monoclinic RuLaBa2O6 (C2/m), at 5 GPa by RPBE -> maximum local spin moment 1.929 Bohr magnetons; vs lab value: RuLaBa2O6 (C2/m) at ambient pressure: ordered moment 1.96 μB (for Ru, give or take 0.1, by neutron diffraction)
tetragonal Hf4Co4Si7 (I4/mmm), +1% strain applied along the [001] axis by DFT (PBEsol) -> density of states N(E) averaged over approximately EF ± 0.4 eV 0.456 states/eV per atom, ΔE vs. the undeformed cell 1.437 meV atom⁻¹, uniaxial tensile stress (negative in compression) 3.391 GPa
monoclinic TaGaBa4O8 (C2/m), +3.6% strain along [100], no Poisson relaxation by HSE06@PBE -> calculated direct band gap 5.038 eV
monoclinic ordered TlGaS1.5Se0.5 (Pm) by PBE+D3(BJ) -> hole effective mass (harmonic mean over directions) 1.496 mₑ
Al2PSb (P-4m2) by DFT-LDA -> calculated direct band gap 0.528 eV
hexagonal BeSe (P6_3/mmc) by PBEsol+D3 -> arithmetic mean of the Voigt and Reuss shear moduli 33.33 GPa, modulus of elasticity (Hill average) 89.66 GPa, energy relative to zinc blende 421.0 meV atom⁻¹, ν (Hill average) 0.345
Co3Pd2Ni2 (R3m) by PET-OMat-S (machine-learned potential) -> arithmetic mean of the Voigt and Reuss shear moduli 81.40 GPa, modulus of elasticity (Hill average) 213.2 GPa, elastic constant C11 322.8 GPa, elastic constant C12 133.6 GPa, elastic constant C13 107.7 GPa, elastic constant C33 333.0 GPa
L10 RhTi, +1.2% (001) biaxial strain by PW91 (remark: doubtful) -> ΔE vs. the undeformed cell 2.611 meV atom⁻¹
alpha-SnBaP2O8, +2.4% strain along [001], no Poisson relaxation by r2SCAN+D3(BJ)-ATM -> calculated direct band gap 4.824 eV; vs lab value: unstrained SnBaP2O8 (C2/m): optical gap 3.65 eV (UV absorption edge, UV-Vis absorption)
orthorhombic NiCoFeMn (Pmm2) by r2SCAN meta-GGA (remark: not the ground state; doubtful: it includes the strain energy of another functional's geometry) -> formation energy from the elements 0.12 eV atom⁻¹
SnF4 (I4/mmm), +0.8% biaxial strain in the (001) plane by DFT-LDA (remark: doubtful) -> hole effective mass (harmonic mean over directions) 2.879 mₑ
SbVN2Cl2, sheet, +0.8% biaxial strain in its plane by DFT (PBE) -> WF 5.68 eV